hexagonal niobium(IV) selenide (NbSe₂) (space group P6₃/mmc, no. 194), wavelength: 633, thickness: 10 by PBEsol, from the optical spectrum -> Drude plasma frequency 3.26 eV; vs experimental value: plasma energy = 1.21 eV (along c, conductivity sum rule to 8)